Hf3ZrO8 in #38 | PBEsol (remark: doubtful) | hole effective mass (harmonic mean over directions) 1.337 m0
1T-SnSe2 in P-3m1, +1% uniaxial strain along [1-100] | PBE+D3 | volume per atom 26.6 Å^3/atom; vs lab value: unstrained SnSe2 (P-3m1): volume = 25.74 Å³/atom (diffraction)